First-principles data

Calculations on Cd₃ZnS₃Te [#1] with LC-ωPBE yield a calculated band gap of 5.91 eV.
With PBEsol+D3, we obtain for a (100) film of CaAu2Si2 (about 11 Å thick) a density of states within about 0.2 eV of the Fermi level of 0.399 states/eV per atom.
With hybrid DFT (HSE06), we obtain for the point defect V_Sb⁰ in La₁₀In₃Sb₃ [#189] (32-atom simulation cell) a density of states within about 0.4 eV of the Fermi level of 0.875 states/eV per atom.
With DFT (r2SCAN), we obtain for the point defect Lu_La⁰ (site 2 of 2) in La₂YLu₃O₉ [#156] (60-site supercell, all Δμ = 0 relative to the elemental phases) (remark: doubtful: a reported test of magnetic order or of stability may not show what is said of it) a defect formation energy of -0.89 eV.
With DFT (PBEsol), we obtain for the (110) facet of MnRhCoGa [#216] (8.2 Å slab) a net moment of 1.07 μB per atom.
Calculations on a neutral Ga vacancy (site 1 of 5) in In2Ga5P6As [P1] (42-atom cell) with DFT (PBEsol) (remark: doubtful) yield a net spin moment of the cell of 0.275 μB and a largest spin moment on one atom of 0.061 μB.
Calculations on the point defect S_Se⁰ (site 3 of 3) in HgZnSSe [#8] (48-site supercell, all Δμ = 0 relative to the elemental phases) with hybrid DFT (HSE06) (remark: doubtful: it includes the strain energy of another functional's geometry) yield a defect formation energy of -0.10 eV.
Calculations on Sc₃MgO [#221] with MS0 yield a density of states within about 0.4 eV of the Fermi level of 0.615 states/eV per atom.
Calculations on the point defect Hf_Si⁰ in HfNi₉Si₂ [#123] (48-atom simulation cell) with DFT (r2SCAN) yield a density of states within about 0.4 eV of the Fermi level of 0.500 states/eV per atom.
Calculations on the point defect Sn_Ge (next to 3 Cu and 6 Sc) in ScCuGe [#157] (substitution level 1/9) with DFT (PBEsol) yield a density of states within about 0.4 eV of the Fermi level of 0.242 states/eV per atom.
With PET-OMat-S (machine-learned potential), we obtain for Mn₅FeCo₆ [#65] an energy of formation of -0.06 eV per atom.
Calculations on chalcopyrite AgInSe₂ [#122] with SOGGA yield an elastic constant C44 of 19.40 GPa, a Poisson's ratio (Hill average) of 0.385, a longitudinal speed of sound in a polycrystal of 3.565 km/s, a transverse speed of sound in a polycrystal of 1.543 km/s and an elastic Debye temperature of 173.0 K. In the lab, it shows a longitudinal speed of sound of 3.3 km/s (by ultrasonic resonance interference, on a polycrystal), a transverse speed of sound of 1.515 km/s (tetragonal chalcopyrite, ceramic, ultrasonic resonance interference) and a Debye temperature of 138 K (chalcopyrite, single crystal).
Calculations on TiWMoAl₉ [#42] with DFT (PBEsol) yield a density of states within about 0.4 eV of the Fermi level of 0.378 states/eV per atom.
With OFR2, we obtain for A15 Nb₃Al a density of states within about 0.4 eV of the Fermi level of 1.290 states/eV per atom.
Calculations on the (110) facet of MgPtPdGe [#216] (4.4 Å slab) with r2SCAN+rVV10 yield a work function of 4.05 eV.
With DFT (r2SCAN), we obtain for Nb₄WMo₅ [#123] a density of states within about 0.4 eV of the Fermi level of 0.579 states/eV per atom.
With r2SCAN+SOC, we obtain for the (10-10) surface of Pd2Ag7 [P-31m] (4.3 Å film) a calculated band gap of 0.00 eV.
With DFT (PBEsol), we obtain for PtNi₃Ge₂ [#99] a bulk modulus of 198 GPa.
With PBEsol+D3, we obtain for the (110) facet of BeH₂ [#122] (5.6 Å slab) a calculated smallest direct gap of 3.932 eV.
Calculations on Ca₃Zn₃Cd [#44] with DFT (r2SCAN) yield a density of states within about 0.4 eV of the Fermi level of 0.641 states/eV per atom, a shear modulus (Hill average) of 17.37 GPa, a Young's modulus (Hill average) of 44.95 GPa, an energy of mixing from Ca3Zn4 and Ca3Cd4 in the Immm structure of 20.01 meV/atom, a Poisson's ratio (Hill average) of 0.294 and a longitudinal speed of sound in a polycrystal of 3.849 km/s.
Calculations on the (010) facet of HgZnS₂ [#26] (20.7 Å slab) with HSEsol (remark: doubtful: it includes the strain energy of another functional's geometry) yield a surface energy of 0.28 J/m².
Calculations on the point defect Te_Bi (next to 3 Al and 1 Ga) in GaAlBi₂ [#160] (substitution level 1/14) with DFT (LDA) (remark: doubtful: it includes the strain energy of another functional's geometry) yield a substitution energy of -0.35 eV.
Calculations on the point defect F_O (site 4 of 4) in K₆CuSi₂O₈ [#2] (substitution level 1/16) with DFT (r2SCAN) yield a net spin moment of the cell of 1 μB and a largest spin moment on one atom of 0.609 μB.
With HSEsol, we obtain for the (110) facet of AmP [#225] (10.0 Å slab) a net moment of 3.00 μB per atom.